CaF2 (Fm-3m), -1.2% biaxial strain in the (001) plane by DFT-PBE → calculated direct band gap 7.734 eV [lab value: unstrained CaF2 (Fm-3m): smallest direct gap 12.1 eV (far-UV reflectance)]
chalcopyrite NaPN2 (I-42d), -1.6% biaxial strain in the (001) plane by GLLB-SC → calculated direct band gap 7.931 eV
titanium orthosilicate (Cmmm) by DFT-r2SCAN → calculated direct band gap 1.486 eV
hafnium(IV) oxide (P42/nmc), +1.6% uniaxial strain along [100] by DFT-PBEsol → calculated direct band gap 4.598 eV [lab value: unstrained HfO2 (phase not stated): smallest direct gap 5.9 eV]
Pt1 S4 Zr1 (C2/m), +1.6% uniaxial strain along [001] by DFT (LDA) → calculated direct band gap 0.602 eV
Hf1 O8 Si1 Zr2 (C2/m), -2% uniaxial strain along [100] by HSE06@PBE → calculated direct band gap 4.529 eV
Mo1 O12 W3 (I4mm), +2.4% biaxial strain in the (001) plane by HSE06@PBE → calculated direct band gap 1.930 eV
Ba1 Mg2 P2 (P-3m1), +1.2% biaxial strain in the (10-10) plane by DFT-PBE → calculated direct band gap 1.689 eV
Al5 As2 N1 P2 (R3m) by DFT-r2SCAN → calculated direct band gap 0.415 eV
tin monocarbide (P3m1) by HSE06@PBE → calculated direct band gap 1.432 eV
Ge1 N8 Si5 (Pm), +1.5% biaxial strain in the (001) plane by HSE06@PBE → calculated direct band gap 5.456 eV
InGaAl2O6 (R3), +0.8% uniaxial strain along [0001] by HSE06@PBE → calculated direct band gap 4.684 eV